First-principles data

formula & space group & system & method & result & observed \\
\hline
AcP3O9 & C222_1, No. 20 & - & r2SCAN0 & volume 15 Å³ per atom & - \\
CsAgMnO3 & P2_1/m, No. 11 & - & HSE06 & theoretical least direct gap 3.30 eV; density 5.48 g/cm³ & - \\
MnCr2O6 & P-1, No. 2 & - & r2SCAN+U & formation energy -2.0 eV per atom & - \\
CsCr2OF5 & I41md & - & PBE & density 4.21 g/cm³; energy above competing phases 33 meV/atom; cohesive energy 4.56 eV/atom & - \\
PbB2O3F2 & P31m & - & PBE & theoretical least direct gap 5.19 eV & - \\
CsCr2Cl4F3 & I41/amd & - & a study of an altermagnet's splitting in HSE06 (with r2SCAN+U+rVV10's k-mesh correction) & mean altermagnetic splitting in HSE06 0.038 eV & - \\
Tl3Fe2Br2Cl7 & C2/m, No. 12 & - & r2SCAN+U+rVV10 & net magnetic moment 0.0 μB per atom & - \\
LiHgIr2Te4 & P-3m1, No. 164 & - & r2SCAN & volume 25 Å³ per atom & - \\
BaSiF6 & P6_3mc, No. 186 & - & r2SCAN & volume 15 Å³ per atom & BaSiF6 (R-3m): volume = 13.08 Å³/atom (diffraction) \\
TlLuMgS3 & P2_1/m, No. 11 & - & r2SCAN+rVV10 & bulk modulus 58 GPa & - \\
CaMn3Al4O12 & Im-3, No. 204 & - & r2SCAN+U & volume 9 Å³ per atom & - \\
Gd3CuSiS7 & P6_3, No. 173 & - & r2SCAN & volume 21 Å³ per atom & - \\
K2MnS6 & R-3 & transition: Néel & PBE force theorem, Monte Carlo & Néel temperature by the force theorem 282 K & - \\
CsZn2(BO3)F2 & R32 & - & HSE06 & volume 18 Å³ per atom & - \\
Sr6Fe2O9 & Cmmm & - & r2SCAN+U & largest atomic moment 3.70 μB; magnetisation 0.00 T; lead of parallel spins over the best other order -245.8 meV per magnetic atom & - \\
TiW2O6 & P42/mnm & - & r2SCAN & net magnetic moment 0.0 μB per atom & - \\